Simulation summary

Q: What does DD-r²SCANH with spin-orbit coupling give for ThTi2O6 in C2/c?
A: The calculated E_gap is 5.38 eV.

Q: What does DD-r²SCANH with spin-orbit coupling give for La12Sb3PO28 in No. 12?
A: The calculated E_gap is 5.30 eV.

Q: What does HSE give for Pb2MgTeO6 in Fm-3m?
A: The calculated E_gap is 4.21 eV.

Q: What does r²SCAN give for RuMgB in No. 62?
A: The calculated E_gap is 0.00 eV.

Q: What does G0W0 with spin-orbit coupling give for Pb3SrS4 in No. 221?
A: The calculated E_gap is 0.63 eV.

Experimentally, Sr2Al2SiO7 (tetragonal, P-421m) has an optical gap of 5.72 eV (powder, host absorption edge, undoped, diffuse reflectance).
Q: What does r²SCAN give for Sr2Al2SiO7 in P21?
A: The calculated E_gap is 4.96 eV.

When HgSe (F-43m) is measured, the band gap is 0.0 eV (zero-gap material).
Q: What does r²SCAN give for cinnabar-type mercuric selenide?
A: The calculated E_gap is 1.34 eV.

Q: What does DD-r²SCANH with spin-orbit coupling give for alpha-strontium metasilicate in No. 15?
A: The calculated E_gap is 8.60 eV.

Task: estimate the HSE result for CeSn3O8 in Immm.
Answer: calculated E_gap 3.34 eV

Q: What does r²SCAN+rVV10 give for Nb4PdCo2Se12 in No. 12?
A: The calculated E_gap is 0.00 eV.

When LiCl (rock salt, Fm-3m) is measured, the band gap is 9.4 eV (mostly low-temperature values).
Q: What does HSE give for lithium chloride in No. 186?
A: The calculated E_gap is 7.33 eV.

Experimentally, MgO (Fm-3m) has a band gap of 7.83 eV.
Task: estimate the r²SCAN result for magnesia.
Answer: calculated E_gap 5.73 eV

When LaLuO3 (Pnma) is measured, the optical gap is 5.6 eV (at an unstated temperature, on a single crystal).
Q: What does DD-RSH-CAM with spin-orbit coupling give for lanthanum lutetium oxide in No. 62?
A: The calculated E_gap is 7.56 eV.

As measured, GaSe (P63mc) has a band gap of 2.3 eV (film, 3 layers, 77 K, scanning tunnelling spectroscopy).
Q: What does DD-RSH-CAM with spin-orbit coupling give for 4H-gallium(II) selenide?
A: The calculated E_gap is 2.20 eV.

Task: estimate the r²SCAN+rVV10 result for Gd2Os in I4/mmm.
Answer: calculated E_gap 0.00 eV

In the lab, Cu2ZnGeSe4 (I-4) shows a band gap of 1.38 eV (powder, diffuse reflectance).
Task: estimate the r²SCANh result for Cu2ZnGeSe4 in I-4 (no spin).
Answer: calculated E_gap 1.01 eV

Task: estimate the r²SCAN result for CoFeCe in No. 74.
Answer: calculated E_gap 0.00 eV

As measured, PbLi2GeS4 (I-42m) has a band gap of 2.41 eV (tetragonal).
Q: What does evGW0 give for PbLi2GeS4 in No. 121?
A: The calculated E_gap is 3.65 eV.

Q: What does r²SCAN give for TiHf2N2 in No. 12?
A: The calculated E_gap is 0.00 eV.

Measurements on Ag2SrSiS4 (tetragonal Ag2BaGeS4 type, I-42m) find a band gap of 2.08 eV (powder, diffuse reflectance).
Q: What does DD-RSH-CAM with spin-orbit coupling give for Ag2SrSiS4 in No. 23?
A: The calculated E_gap is 2.26 eV.

Task: estimate the HSE result for Na2GeS3 in No. 14.
Answer: calculated E_gap 3.66 eV

Task: estimate the r²SCAN+rVV10 result for AlZnSbTe in No. 160.
Answer: calculated E_gap 1.53 eV

Task: estimate the HSE result for VMnO4 in No. 63.
Answer: calculated E_gap 1.65 eV

Task: estimate the r²SCAN result for Sb3Te2 in No. 164.
Answer: calculated E_gap 0.00 eV

Q: What does GGA-PBEsol give for Nb5Si3B in No. 193?
A: The calculated E_gap is 0.00 eV.

Q: What does HSE give for SnPd3P16F48 in No. 160?
A: The calculated E_gap is 1.64 eV.

Q: What does DD-RSH-CAM with spin-orbit coupling give for SnKO2 in No. 2?
A: The calculated E_gap is 4.83 eV.

Q: What does r²SCAN give for HfRh2Si in No. 63?
A: The calculated E_gap is 0.00 eV.

Task: estimate the HSE result for ordered CuIn0.5Al0.5Te2 in No. 82.
Answer: calculated E_gap 1.54 eV

Q: What does HSE give for SnCd3Cu6Ge2S12 in No. 121?
A: The calculated E_gap is 1.40 eV.

Q: What does evGW0 give for Si2Se in No. 63?
A: The calculated E_gap is 1.05 eV.

Task: estimate the HSEsol result for Nd8Ag7NaCs16Br48 in No. 225 (remark: 4f levels left out).
Answer: calculated E_gap 4.48 eV